{"formula": "Cd4SnS5", "sg": "I4/mmm", "xc": "HISS", "atomic volume [Å3/atom]": 20.9}
{"formula": "TiAl3-type Pd₃Ta", "lab value": "volume 15.01 Å³/atom (diffraction)", "xc": "LDA", "atomic volume [Å3/atom]": 14.5}
{"formula": "Al₃GaN₄", "sg": "Amm2", "case": "-1% (001) biaxial strain", "xc": "r2SCAN", "atomic volume [Å3/atom]": 10.6}
{"formula": "Zn2SnO4", "sg": "Cmmm", "xc": "optB88-vdW", "atomic volume [Å3/atom]": 12.3}
{"formula": "WSnCu₆Se₄S₄", "sg": "Imm2", "xc": "B3LYP+SOC", "atomic volume [Å3/atom]": 22.9}
{"formula": "SnMg₂SiP₄", "sg": "I4̄", "xc": "HSE06", "atomic volume [Å3/atom]": 22.8}
{"formula": "GaAg₂BSe₄", "sg": "I4̄", "xc": "PET-OMAD-S+D3(BJ) (machine-learned potential)", "atomic volume [Å3/atom]": 20.7}
{"formula": "RhCuS₂", "sg": "P3̄m1", "xc": "PBEsol", "atomic volume [Å3/atom]": 14.6}